Calculated properties

Calculations on wurtzite magnesium telluride with PBE (remark: without LO-TO splitting) yield a top zone-centre optical mode of 255 cm⁻¹.
Calculations on MgZnAl4O8 (Cm) with SevenNet-l3i5 (machine-learned potential) (remark: without LO-TO splitting) yield a top zone-centre optical mode of 746 cm⁻¹.
Calculations on GeBi2Te4 (R-3m) (-3% biaxial strain in the (0001) plane, other dimensions held) with GFN1-xTB (tight binding) (remark: without LO-TO splitting) yield a top zone-centre optical mode of 189 cm⁻¹. Experimentally, unstrained GeBi2Te4 (R-3m) has a highest zone-centre phonon of 152 cm⁻¹ (single crystal, 300 K, Raman scattering).
With PET-OMAD-S (machine-learned potential), we obtain for ZnPbSTe (R3m) (remark: without LO-TO splitting) a top zone-centre optical mode of 187 cm⁻¹.
With PET-OMAD-S (machine-learned potential), we obtain for a two-dimensional structure of Al2SeS (remark: without LO-TO splitting) a top zone-centre optical mode of 469 cm⁻¹.
With SevenNet-l3i5 (machine-learned potential), we obtain for MgCdZnO3 (Cm) (+4.5% shear strain between [010] and [001]) (remark: without LO-TO splitting) a top zone-centre optical mode of 523 cm⁻¹.
With RPBE, we obtain for B3 beryllium selenide (remark: without LO-TO splitting) a top zone-centre optical mode of 480 cm⁻¹. When BeSe (F-43m) is measured, the highest zone-centre phonon is 501 cm⁻¹ (film, Raman scattering).
Calculations on C11b niobium disilicide (+1% biaxial strain in the (001) plane) with PBE (remark: without LO-TO splitting) yield a top zone-centre optical mode of 336 cm⁻¹.
With PBE, we obtain for Cs3RbF4 (Cmmm) (remark: without LO-TO splitting) a top zone-centre optical mode of 225 cm⁻¹.
Calculations on CdZnO2 (R3m) (+3% biaxial strain in the (10-10) plane) with LDA (remark: without LO-TO splitting) yield a top zone-centre optical mode of 542 cm⁻¹.
With PBE, we obtain for 2H-metallic silver (-0.75% biaxial strain in the (0001) plane) (remark: without LO-TO splitting) a top zone-centre optical mode of 156 cm⁻¹.
Calculations on YRu3GaBi (P-6m2) with SevenNet-l3i5 (machine-learned potential) (remark: without LO-TO splitting) yield a top zone-centre optical mode of 234 cm⁻¹.
Calculations on rock-salt carborundum (Fm-3m) with PET-OMat-S (machine-learned potential) (remark: without LO-TO splitting) yield a top zone-centre optical mode of 416 cm⁻¹. Measurements on SiC (3C (zinc blende), F-43m) find a highest zone-centre phonon of 797.5 cm⁻¹ (292 K, FTIR reflectance).
Calculations on rock-salt lanthanum monoarsenide (Fm-3m) (-3.6% biaxial strain in the (001) plane) with PBE+D3(BJ) (remark: without LO-TO splitting) yield a top zone-centre optical mode of 179 cm⁻¹.
With PBEsol, we obtain for HfGe5N8 (I-4) (remark: without LO-TO splitting) a top zone-centre optical mode of 865 cm⁻¹.
Calculations on tetragonal barium metatitanate (P4mm) (+2.4% biaxial strain in the (100) plane, other dimensions held) with PET-OMAD-S (machine-learned potential) (remark: without LO-TO splitting) yield a top zone-centre optical mode of 560 cm⁻¹. Experimentally, unstrained BaTiO3 (P4mm) has a highest zone-centre phonon of 519 cm⁻¹ (polycrystal, Raman).
Calculations on GeSi7 (Amm2) with PBEsol (remark: without LO-TO splitting) yield a top zone-centre optical mode of 500 cm⁻¹.
With PBEsol, we obtain for Ga3Al3As5Sb (P3m1) (remark: without LO-TO splitting) a top zone-centre optical mode of 370 cm⁻¹.
Calculations on WMoS4 (Pm) (+0.5% biaxial strain in the (001) plane) with PBE+D3(BJ) (remark: without LO-TO splitting) yield a top zone-centre optical mode of 449 cm⁻¹.
With LDA, we obtain for Mo2SeTe3 (P3m1) (+2% uniaxial strain along [11-20]) (remark: without LO-TO splitting) a top zone-centre optical mode of 315 cm⁻¹.
With PBE+D3(BJ), we obtain for berndtite (stannic sulfide) (P-3m1) (-3% uniaxial strain along [11-20]) (remark: without LO-TO splitting) a top zone-centre optical mode of 341 cm⁻¹. Experimentally, unstrained SnS2 (P-3m1) has a highest zone-centre phonon of 339 cm⁻¹ (single crystal, room-temperature far-infrared reflectivity).
Calculations on trigonal tellurium (P3_121) (-1.5% biaxial strain in the (10-10) plane) with PET-MAD-S 1.6+D3(BJ) (machine-learned potential) (remark: without LO-TO splitting) yield a top zone-centre optical mode of 138 cm⁻¹. In the lab, unstrained Te (P3121) shows a highest zone-centre phonon of 141.2 cm⁻¹ (powder, Raman).
Calculations on a two-dimensional structure of molybdenum(IV) telluride (+4% biaxial strain in its plane) with PET-OMat-S (machine-learned potential) (remark: without LO-TO splitting) yield a top zone-centre optical mode of 277 cm⁻¹.
Calculations on ZrHf3N4 (R-3m) with SevenNet-l3i5 (machine-learned potential) (remark: without LO-TO splitting) yield a top zone-centre optical mode of 474 cm⁻¹.